We ran DFT-LDA on Ga2B2N3P [P3m1] and found that its density of states within about 0.2 eV of the Fermi level is 0.224 states/eV per atom.
We ran WC on Ni4Fe3 [C2/m, #12] (-3% biaxial strain in the (100) plane, other dimensions held) and found that its density of states within about 0.2 eV of the Fermi level is 0.913 states/eV per atom, its spin polarisation near the Fermi level is -63.41 % and its largest spin moment on one atom is 2.635 μB.
When W3Ta2 [Fmmm, #69] (+2.4% biaxial strain in the (010) plane, other dimensions held) is calculated with PW91, the density of states within about 0.2 eV of the Fermi level is 0.597 states/eV per atom.
When AlCuPtAs [Pmn2_1, #31] is calculated with GGA-PBEsol, the density of states within about 0.2 eV of the Fermi level is 0.330 states/eV per atom.
We ran GGA-PBE on TiN [Fm-3m] (on the lattice of ZrN) and found that its density of states within about 0.2 eV of the Fermi level is 0.582 states/eV per atom and its mean Fermi velocity is 5.487 10⁵ m/s.
We ran PBE+D3(BJ) on indium(II) telluride-II (-2% uniaxial strain along [001]) and found that its density of states within about 0.2 eV of the Fermi level is 0.465 states/eV per atom, its mean Fermi velocity is 9.747 10⁵ m/s and its uniaxial stress, positive in tension is -1.991 GPa.
When CuAl [R-3m, #166] (-3% biaxial strain in the (0001) plane) is calculated with r²SCAN, the density of states within about 0.2 eV of the Fermi level is 0.302 states/eV per atom and the mean Fermi velocity is 8.618 10⁵ m/s.
We ran AM05 on GaPt7 [Fm-3m] (on the lattice of LiPt7) and found that its density of states within about 0.2 eV of the Fermi level is 1.079 states/eV per atom.
When CdI2-type titanium(IV) telluride is calculated with PBE+D3(BJ), the density of states within about 0.2 eV of the Fermi level is 0.474 states/eV per atom, the mean Fermi velocity is 4.568 10⁵ m/s, the Drude plasma energy (mean over directions) is 3.478 eV, the Drude plasma energy (in the basal plane) is 3.935 eV, the Drude plasma energy (along c) is 2.306 eV and the resistivity times mean free path, ρλ (mean over directions) is 20.56 10⁻¹⁶ Ω m².
We ran vdW-DF on MoTiLi2O6 [P4/mmm, #123] (at 5 GPa) (remark: doubtful) and found that its density of states within about 0.2 eV of the Fermi level is 0.085 states/eV per atom.
When L12 Ir3Ta [Pm-3m, #221] is calculated with rSCAN, the density of states within about 0.2 eV of the Fermi level is 0.322 states/eV per atom and the mean Fermi velocity is 6.546 10⁵ m/s.
When BiMgBaCl [P4/nmm, #129] is calculated with r²SCAN, the density of states within about 0.2 eV of the Fermi level is 0.221 states/eV per atom.
When ReSTe [P-6m2, #187] (at 2 GPa) is calculated with PBE+D3(BJ), the density of states within about 0.2 eV of the Fermi level is 0.876 states/eV per atom.
We ran GGA-PBE on 1T-palladium ditelluride (at 3 GPa) and found that its density of states within about 0.2 eV of the Fermi level is 0.492 states/eV per atom, its mean Fermi velocity is 6.744 10⁵ m/s, its Drude plasma energy (mean over directions) is 5.860 eV, its Drude plasma energy (in the basal plane) is 6.036 eV, its Drude plasma energy (along c) is 5.492 eV and its resistivity times mean free path, ρλ (mean over directions) is 12.47 10⁻¹⁶ Ω m². Experimentally, PdTe2 (P-3m1) has a plasma energy of 4.5 eV (roughly, in the basal plane, at a low temperature, from the optical conductivity's spectral weight, on a single crystal).
When W4ZrN5 [I4/m, #87] is calculated with GGA-PBE (remark: doubtful), the density of states within about 0.2 eV of the Fermi level is 0.360 states/eV per atom.
When RuAlBi2O6 [R3, #146] is calculated with GGA-PBE, the density of states within about 0.2 eV of the Fermi level is 0.462 states/eV per atom, the spin polarisation near the Fermi level is -94.58 % and the largest spin moment on one atom is 0.731 μB.
We ran GGA-PBEsol on BaSrV2O6 [P-6m2] (spins ferromagnetic) (remark: doubtful) and found that its density of states within about 0.2 eV of the Fermi level is 0.456 states/eV per atom and its spin polarisation near the Fermi level is 74.46 %.
We ran WC on Pd3Pt3CoMn [P-4m2, #115] (on the lattice of MnCoPt3Ni3) and found that its density of states within about 0.2 eV of the Fermi level is 1.161 states/eV per atom, its spin polarisation near the Fermi level is -23.04 % and its largest spin moment on one atom is 3.571 μB.
We ran PBE+SOC on a sheet of WVS4 (+2.4% biaxial strain in its plane) and found that its density of states within about 0.2 eV of the Fermi level is 0.468 states/eV per atom.
We ran PBE+D3(BJ) on MoTaS2Te2 [P3m1, #156] (+0.8% biaxial strain in the (0001) plane) and found that its density of states within about 0.2 eV of the Fermi level is 0.581 states/eV per atom, its energy relative to the unstrained cell is 1.296 meV/atom and its mean in-plane stress, positive in tension is 1.503 GPa.
We ran GGA-PBE on Li3Ga [Fm-3m] and found that its density of states within about 0.2 eV of the Fermi level is 0.401 states/eV per atom and its mean Fermi velocity is 8.071 10⁵ m/s.
We ran GGA-PBEsol on AgCoSr2 [P4/mmm, #123] and found that its density of states within about 0.2 eV of the Fermi level is 1.181 states/eV per atom, its mean Fermi velocity is 2.158 10⁵ m/s, its spin polarisation near the Fermi level is -64.71 % and its largest spin moment on one atom is 1.176 μB.
When WC-type NbN [P-6m2] (on the lattice of WN) is calculated with GGA-PBE, the density of states within about 0.2 eV of the Fermi level is 0.097 states/eV per atom.
We ran DFT-LDA on Ag2In2NF [P4mm] (at 10 GPa) and found that its density of states within about 0.2 eV of the Fermi level is 0.129 states/eV per atom.
When Ba [Fm-3m] is calculated with r²SCAN, the density of states within about 0.2 eV of the Fermi level is 1.475 states/eV per atom, the elastic constant C11 is 5.98 GPa, the elastic constant C12 is 8.63 GPa and the elastic constant C44 is 8.13 GPa.
We ran rVV10 on TiMoTe4 [P-6m2] (+3% shear strain between [11-20] and [0001]) and found that its density of states within about 0.2 eV of the Fermi level is 0.314 states/eV per atom, its energy relative to the unstrained cell is 0.844 meV/atom and its shear stress is 0.326 GPa.
We ran GGA-PBEsol on PtMgO2 [R-3m, #166] and found that its density of states within about 0.2 eV of the Fermi level is 1.230 states/eV per atom and its mean Fermi velocity is 1.713 10⁵ m/s.
We ran DFT-LDA on IrPtMnCo2Al5 [Pm, #6] and found that its density of states within about 0.2 eV of the Fermi level is 0.460 states/eV per atom, its spin polarisation near the Fermi level is -31.91 % and its largest spin moment on one atom is 1.014 μB.
We ran r²SCAN on elemental manganese (Mn) [Im-3m, #229] (at 6 GPa) and found that its density of states within about 0.2 eV of the Fermi level is 1.774 states/eV per atom and its spin polarisation near the Fermi level is 78.38 %.
We ran r2SCAN+rVV10 on In3BiSe2Te4 [Cm, #8] (remark: doubtful) and found that its density of states within about 0.2 eV of the Fermi level is 0.162 states/eV per atom.
We ran PBE+D3(BJ) on WNbSe2Te2 [P3m1, #156] and found that its density of states within about 0.2 eV of the Fermi level is 0.579 states/eV per atom.
When Sn3SiGe2 [Imm2, #44] (+1% biaxial strain in the (001) plane) is calculated with GGA-PBE (remark: doubtful), the density of states within about 0.2 eV of the Fermi level is 0.110 states/eV per atom.